Calculations on Pb<sub>2</sub>MgSn<sub>2</sub>Se<sub>5</sub> (R-3m, no. 166) with PET-OMat-S (machine-learned potential) yield a shear modulus (Hill average) of 22.63 GPa, a Young's modulus (Hill average) of 58.56 GPa, an elastic constant C11 of 70.49 GPa, an elastic constant C12 of 29.46 GPa, an elastic constant C13 of 38.34 GPa and an elastic constant C33 of 74.30 GPa. Calculations on BaYbCu<sub>2</sub>Se<sub>2</sub>F<sub>2</sub> (P4mm, no. 99) with PBEsol yield an energy of formation of -2.14 eV per atom. With r2SCAN+rVV10, we obtain for Sn<sub>2</sub>Ge<sub>2</sub>SeTe<sub>3</sub> (Pm, no. 6) a mean electron mass of 0.20 electron masses. Calculations on WMoCo (P3m1) with LDA yield a density of states within about 0.2 eV of the Fermi level of 1.077 states/eV per atom, a mean Fermi velocity of 3.607 10⁵ m/s, a spin polarisation near the Fermi level of 6.84 % and a largest spin moment on one atom of 0.845 μB. Calculations on Sn<sub>4</sub>AlC<sub>2</sub>Se (P-6m2, no. 187) with PET-MAD-S 1.6 (machine-learned potential) yield a shear modulus (Hill average) of 39.58 GPa, a Young's modulus (Hill average) of 99.21 GPa, an elastic constant C11 of 122.3 GPa, an elastic constant C12 of 40.86 GPa, an elastic constant C13 of 36.44 GPa and an elastic constant C33 of 131.2 GPa. With PET-OMat-S (machine-learned potential), we obtain for TiV<sub>3</sub>Pb<sub>2</sub>Ge<sub>2</sub> (P3m1, no. 156) a bulk modulus of 86 GPa. Calculations on WMoAuAl<sub>5</sub> (Pmm2, no. 25) with PBEsol yield a density of states within about 0.2 eV of the Fermi level of 0.196 states/eV per atom, a shear modulus (Hill average) of 96.61 GPa, a Young's modulus (Hill average) of 241.9 GPa, a Poisson's ratio (Hill average) of 0.252, a longitudinal speed of sound in a polycrystal of 5.867 km/s and a transverse speed of sound in a polycrystal of 3.379 km/s. In the lab, HfSe3 (P21/m) shows a = 5.379 Å (295 K, powder X-ray diffraction, on the paper's own axes). Calculations on HfSe3 (P21/m) (+0.75% uniaxial strain along [010]) with HSE06+D3 yield a lattice constant a of 5.362 Å, a lattice constant b of 3.737 Å, a lattice constant c of 9.584 Å, a density of 7.243 g/cm³, a mean distance to the nearest neighbour of 2.522 Å and a shortest distance from Se to its first shell of neighbours of 2.342 Å. Measurements on C14H14Cl2N2OHg (P-1) find a volume of 11.55 Å³/atom (293 K, diffraction). With HSE06+D3, we obtain for C<sub>14</sub>H<sub>14</sub>Cl<sub>2</sub>N<sub>2</sub>OHg (P-1, no. 2) a volume of 11.1 Å³ per atom. Calculations on double perovskite strontium aluminum tantalate (-2% axial strain in the [110] direction) with HSE06 yield an onset of strong absorption (10 per μm) of 5.528 eV, a reflectance at 589 nm of 11.63 %, a refractive index at 589 nm of 2.035, an extinction coefficient at 589 nm of 0.000, a refractive index at 193 nm of 2.508 and an extinction coefficient at 193 nm of 1.567. With r2SCAN, we obtain for Ta<sub>2</sub>Pt (I4/mcm, no. 140) a density of states within about 0.2 eV of the Fermi level of 0.628 states/eV per atom. With PBEsol, we obtain for Cd<sub>3</sub>Hg<sub>2</sub>ZnTe<sub>6</sub> (P3m1, no. 156) a shear modulus (Hill average) of 14.67 GPa, a Young's modulus (Hill average) of 39.48 GPa, an elastic constant C11 of 62.30 GPa, an elastic constant C12 of 34.91 GPa, an elastic constant C13 of 28.31 GPa and an elastic constant C33 of 77.01 GPa. Calculations on AsF<sub>4</sub> (P1, no. 1) with CAM-B3LYP yield a calculated smallest direct gap of 10.15 eV. With r2SCAN, we obtain for Ba<sub>3</sub>Bi<sub>2</sub>P<sub>4</sub> (C2/c, no. 15) a hole mass (harmonic mean over directions) of 0.546 m_e. Calculations on Sr<sub>3</sub>SnS (Pm-3m, no. 221) with BEEF-vdW yield an energy of formation of -1.12 eV per atom. Calculations on wurtzite germanium carbide (P6<sub>3</sub>mc, no. 186) (-0.75% isotropic strain within the (0001) plane) with PBEsol yield an energy relative to the unstrained cell of 2.131 meV/atom and a mean in-plane stress, positive in tension of -3.845 GPa. With mBEEF, we obtain for LaPdCuZn (R3m, no. 160) (-1% isotropic strain within the (0001) plane) a calculated band gap of 0.00 eV. Calculations on InGaTe<sub>3</sub> (P6<sub>1</sub>, no. 169) with PET-MAD-S 1.6 (machine-learned potential) yield a volume of 33.8 Å³ per atom. With SevenNet-0 (machine-learned potential), we obtain for UCuGa (P63/mmc) an energy of formation of -0.15 eV per atom. With SevenNet-l3i5 (machine-learned potential), we obtain for Ti<sub>2</sub>V<sub>4</sub>Pd<sub>3</sub> (Fmm2, no. 42) (applied [010]–[001] shear of +4.5%) an energy relative to the unstrained cell of 5.442 meV/atom and a shear stress of 2.622 GPa. With PBEsol, we obtain for MoGa (R-3m, no. 166) an energy of formation of 0.05 eV per atom. With SCAN+rVV10, we obtain for Hf<sub>2</sub>GaC (R3m, no. 160) a volume of 15.8 Å³ per atom. Calculations on magnesium hexafluorogermanate (P-31c, no. 163) with MVS (remark: doubtful) yield a hole mass (harmonic mean over directions) of 7.301 m_e. With rSCAN, we obtain for AgAlTiS4 (C2) a hole mass (harmonic mean over directions) of 1.152 m_e.